{"formula": "orthorhombic silicon phosphide", "experimental value": "band gap 1.71 eV", "xc": "revPBE", "remark": "it relaxed far from the starting structure", "calculated smallest valence-to-conduction band separation at the same k-point [eV]": 1.94}
{"formula": "Rh2TiSn", "sg": "I4/mmm", "xc": "BEEF-vdW", "lattice constant a [angstrom]": 4.168, "length of lattice vector c [angstrom]": 7.383}